Computed values

PW91 gives tetragonal BaTiO3 (P4mm) a calculated smallest direct gap of 2.265 eV. Experiment gives it a smallest direct gap of 3.05 eV (tetragonal, single crystal, 298 K, from k^2 extrapolation, optical absorption edge).

DFT (PBE) predicts that BaPt<sub>2</sub>S<sub>3</sub> (P4<sub>1</sub>2<sub>1</sub>2, tetragonal) (+1.6% biaxial strain in the (001) plane, other dimensions held) has a calculated smallest direct gap of 1.115 eV.

GW (G0W0@PBE) predicts that ZrPCl (P3m1) (+2.4% biaxial strain in the (0001) plane, other dimensions held) has a calculated smallest direct gap of 2.715 eV.

DFT (PBEsol) predicts that Sr<sub>2</sub>CaF<sub>6</sub> (Immm, orthorhombic) has a calculated smallest direct gap of 7.028 eV.

HSE06@PBE gives Ba<sub>2</sub>BiTaS<sub>6</sub> (Fm-3m, cubic) (at 2 GPa) a calculated smallest direct gap of 1.988 eV.

WC gives ordered AgI<sub>0.75</sub>Cl<sub>0.25</sub> (Pm-3m, cubic) a calculated smallest direct gap of 1.952 eV.

HSE06@PBE predicts that YTlBr<sub>4</sub> (Cmmm, orthorhombic) (+0.75% uniaxial strain along [001]) has a calculated smallest direct gap of 3.969 eV.

DFT-LDA gives ordered W<sub>0.5</sub>Mo<sub>0.5</sub>Te<sub>2</sub> (P-6m2, hexagonal) (+3% biaxial strain in the (0001) plane, other dimensions held) a calculated smallest direct gap of 0.712 eV.

r2SCAN meta-GGA gives Ga<sub>3</sub>AlSbPAs<sub>2</sub> (Pm, monoclinic) (+1.5% biaxial strain in the (001) plane) a calculated smallest direct gap of 0.836 eV.

GLLB-SC gives 2H-WTe<sub>2</sub> (P6<sub>3</sub>/mmc, hexagonal) a calculated smallest direct gap of 1.316 eV.

DFT (PBEsol) predicts that 2H-CuInO2 (P63/mmc) (+1% uniaxial strain along [0001]) has a calculated smallest direct gap of 0.639 eV.

HSE06@PBE predicts that CdSn<sub>2</sub>GeO<sub>4</sub> (Cm, monoclinic) has a calculated smallest direct gap of 1.284 eV.

PW91 gives orthorhombic ZnGeN2 (Pna21) (+4.5% biaxial strain in the (001) plane) a calculated smallest direct gap of 1.349 eV. Experiment gives unstrained ZnGeN2 (Pna21) a band gap of 3.2 eV (powder, diffuse reflectance at room temperature).

r2SCAN+rVV10 gives PtPdSe2S2 (P-1) a calculated smallest direct gap of 0.943 eV.

HSE06@PBE gives ordered Ga<sub>0.25</sub>Al<sub>0.75</sub>N (P-43m, cubic) (-1% biaxial strain in the (001) plane) a calculated smallest direct gap of 4.633 eV. Measurements on Ga0.25Al0.75N (alloy, wurtzite, P63mc) find a band gap of 5.25 eV (film, 300 K, deep-UV photoluminescence).

PBE0@PBE gives ordered MgS<sub>0.5</sub>Se<sub>0.5</sub> (P3m1, trigonal) (-1% uniaxial strain along [0001]) a calculated smallest direct gap of 4.579 eV.